| Formula | Symmetry | System | Functional | Remark | Result | observed |
|---|---|---|---|---|---|---|
| NiBe₉ | #160 | - | r2SCAN meta-GGA | - | enthalpy of formation 0.0 eV per atom | - |
| BaAg₂Te₂ | #62 | - | HSE06 hybrid DFT | - | theoretical minimum direct band gap 1.48 eV | - |
| namansilite (NaMnSi₂O₆) | - | - | r2SCAN+U | - | mass density 3.59 g cm⁻³; energy above the lowest-energy combination of other phases -15 meV atom⁻¹ | density = 3.61 g/cm³ (namansilite (pyroxene)) |
| LiBaInSb₂ | #10 | NM calculation | r2SCAN meta-GGA | - | enthalpy of formation -0.8 eV per atom | - |
| tungsten oxytetrabromide | #79 | - | r2SCAN+rVV10 | - | mass density 5.49 g cm⁻³; energy above the lowest-energy combination of other phases -31 meV atom⁻¹; crystal binding energy relative to isolated atoms 3.86 eV per atom | - |
| BaAgGe₅ | #119 | - | r2SCAN meta-GGA | - | mass density 5.66 g cm⁻³; energy above the lowest-energy combination of other phases 186 meV atom⁻¹; crystal binding energy relative to isolated atoms 3.57 eV per atom; Fermi-level density of states 0.33 per eV per atom | - |
| SrHf4O9 | I-4 | - | DD-r2SCANH with spin-orbit coupling | - | difference between the lowest direct and fundamental band gaps (E_dir − Eg) in DD-r2SCANH 0.08 eV | - |
| K₂Si₅S₁₁ | #1 | gap: HSE06, wavelength: 589, thickness: 500 | r2SCAN+rVV10 | - | theoretical Kane parameter Ep for the transition across the lowest direct bandgap 0.07 eV | - |
| UCu₂Ge₂ | #139 | - | r2SCAN meta-GGA | - | maximum on-site magnetic moment 2.52 μB; spontaneous magnetization 0.00 T; magnitude of the spin polarisation P at the Fermi energy 0.0 %; magnetic energy difference ΔE = E_other − EFM (lowest-energy other order) -8 meV per magnetic atom | ordered moment = 1.6 μB (ThCr2Si2 type, for U), saturation moment per atom = 0.348 μB (single crystal, 2 K, SQUID magnetometry) |
| KBeF3 | Pm-3m | - | HSE06 hybrid DFT | - | enthalpy of formation -2.9 eV per atom | - |
| Be2Si | Fm-3m | - | LAK | - | enthalpy of formation 0.3 eV per atom | - |
| LiGeP | #186 | - | r2SCAN meta-GGA | - | mean atomic volume 19 A^3/atom | - |
| YThTeBr₅ | #6 | - | rev-vdW-DF2 | - | net spin moment 0.0 μB per atom | - |
| CeAu₂Sn | #225 | - | r2SCAN meta-GGA | - | mass density 11.89 g cm⁻³; energy above the lowest-energy combination of other phases 12 meV atom⁻¹; crystal binding energy relative to isolated atoms 4.22 eV per atom; Fermi-level density of states 0.52 per eV per atom | - |
| Ta₂SeI₆ | #2 | gap: HSE06, wavelength: 589, thickness: 500 | r2SCAN+rVV10 with independent particles and HSE06's gap, at long wavelengths | - | n(0) (IPA) 2.75; static birefringence Δn (IPA) 0.325 | - |
| NpZrB₄ | #191 | - | r2SCAN meta-GGA | - | net spin moment 0.0 μB per atom | - |
| 2H-tungsten sulfoselenide | - | - | HSE06 hybrid DFT | - | theoretical Eg 1.6 eV | WSeS (P3m1): optical gap = 1.84 eV (film, 1 layer, photoluminescence band centre) |
| copper aluminum disulfide | #65 | - | HSE06 hybrid DFT | - | theoretical minimum direct band gap 2.80 eV | CuAlS2 (chalcopyrite, I-42d): band gap = 3.5 eV (direct) |
| Na5CoO4F2 | C2/c | - | r2SCAN meta-GGA | - | enthalpy of formation -1.9 eV per atom | - |
| GdAuGe | #186 | - | r2SCAN meta-GGA | the magnetic order is undecided | maximum on-site magnetic moment 7.07 μB; spontaneous magnetization 0.00 T; magnitude of the spin polarisation P at the Fermi energy 0.0 %; magnetic energy difference ΔE = E_other − EFM (lowest-energy other order) -3 meV per magnetic atom | - |
| Na₅GaS₄ | #114 | - | r2SCAN meta-GGA | - | enthalpy of formation -1.2 eV per atom | - |
| manganese(II) nitride | #194 | - | r2SCAN meta-GGA | - | theoretical Eg 0.0 eV | - |
| TiNbCl8 | C2 | - | r2SCAN+rVV10 | - | mass density 2.91 g cm⁻³; crystal binding energy relative to isolated atoms 3.93 eV per atom | - |
| Y₂RuRh | #225 | - | r2SCAN meta-GGA | - | mass density 8.06 g cm⁻³; crystal binding energy relative to isolated atoms 5.60 eV per atom; Fermi-level density of states 0.48 per eV per atom | - |